First-principles data

| Compound | Space group | Case | Theory | Remark | Computed VBM–CBM gap [eV] | measured |
|---|---|---|---|---|---|---|
| wurtzite InAs | P63mc | +3% uniaxial strain along [0001], other dimensions held | hybrid DFT (HSE06) | - | 0.23 | InAs (wurtzite, P63mc): band gap 0.44 eV (nanostructure, 300 K, polarized photocurrent spectroscopy) |
| GaB4P5 | R3m, #160 | - | hybrid DFT (HSE06) | doubtful | 0.23 | - |
| SnZrO3 | P4mm, #99 | +0.5% [110] uniaxial strain | WC | - | 1.29 | - |
| Ta2Nb2MoP5 | P-6m2, #187 | P-6m2-ordered, unlike-pair fraction 13% | MS1 | - | 0.00 | - |
| C6GeSi5 | P3m1 | - | hybrid DFT (HSE06) | - | 0.00 | - |
| BaSrCa4P4 | C2/m, #12 | - | DFT (PBEsol) | - | 1.45 | - |
| C8H5IN2O6 | P-1, #2 | - | HISS+SOC | - | 3.53 | - |
| MgCd2Hg2Te5 | I-4m2, #119 | - | hybrid DFT (HSE06) | - | 1.01 | - |